| crystal | symmetry | theory | result | measured |
|---|---|---|---|---|
| GaTaN2 | R3m, no. 160 | DFT-HSE06 | calculated smallest valence-to-conduction band separation at the same k-point 1.67 eV; calculated energy gap including spin-orbit interaction 0.58 eV | - |
| Li2GaBS4 | Pc | DFT-HSE06 | calculated smallest valence-to-conduction band separation at the same k-point 4.59 eV; calculated energy gap including spin-orbit interaction 4.34 eV; D_calc 2.65 g/cm^3; formation energy with respect to competing phases 21 meV per atom | - |
| tripotassium phosphate | P2_13, no. 198 | DFT-HSE06 | calculated smallest valence-to-conduction band separation at the same k-point 5.98 eV | - |
| aluminum tetraoxycarbide | Cmc2_1, no. 36 | DFT-HSE06 | calculated smallest valence-to-conduction band separation at the same k-point 4.98 eV | - |
| CuAu-ordered GaAlAs2 | - | DFT-HSE06 | calculated smallest valence-to-conduction band separation at the same k-point 1.88 eV; D_calc 4.46 g/cm^3; formation energy with respect to competing phases 4 meV per atom | - |
| K4LiCuAs2 | C2/m, no. 12 | DFT-HSE06 | calculated smallest valence-to-conduction band separation at the same k-point 1.82 eV; calculated energy gap including spin-orbit interaction 1.58 eV | - |
| HgAl2S4 | Fd-3m, no. 227 | DFT-HSE06 | calculated smallest valence-to-conduction band separation at the same k-point 2.37 eV; calculated energy gap including spin-orbit interaction 2.34 eV | - |
| HfTiV4Mo2O20 | P1, no. 1 | DFT-r2SCAN | calculated smallest valence-to-conduction band separation at the same k-point 2.40 eV | - |
| B25C6N25 | Imm2, no. 44 | DFT-HSE06 | calculated smallest valence-to-conduction band separation at the same k-point 2.76 eV | - |
| Bi2OS2 | P4/nmm, no. 129 | DFT-HSE06 | calculated smallest valence-to-conduction band separation at the same k-point 1.31 eV; calculated energy gap including spin-orbit interaction 0.69 eV | optical gap 0.99 eV (from a Tauc plot that assumes a direct transition, at an unstated temperature, by diffuse reflectance, on a powder) |
| Ba4LaBiSe4 | I4/m | DFT-HSE06 | calculated smallest valence-to-conduction band separation at the same k-point 1.27 eV; calculated energy gap including spin-orbit interaction 0.89 eV | - |
| Ti3Te2O12 | R-3, no. 148 | DFT-HSE06 | calculated smallest valence-to-conduction band separation at the same k-point 4.65 eV; calculated energy gap including spin-orbit interaction 4.63 eV; D_calc 3.49 g/cm^3; formation energy with respect to competing phases -2 meV per atom | - |
| beta-BaZn2P2 | - | DFT-HSE06 | calculated smallest valence-to-conduction band separation at the same k-point 0.99 eV; calculated energy gap including spin-orbit interaction 0.52 eV | - |
| CdAl3SiN5 | P2_1, no. 4 | DFT-HSE06 | calculated smallest valence-to-conduction band separation at the same k-point 4.17 eV; calculated energy gap including spin-orbit interaction 3.99 eV; D_calc 4.42 g/cm^3; formation energy with respect to competing phases 70 meV per atom | - |
| trirutile-type Al2TeO6 | - | DFT-HSE06 | calculated smallest valence-to-conduction band separation at the same k-point 4.36 eV; calculated energy gap including spin-orbit interaction 4.36 eV | - |
| GaRh3O6 | R-3 | DFT-HSE06 | calculated smallest valence-to-conduction band separation at the same k-point 2.83 eV | - |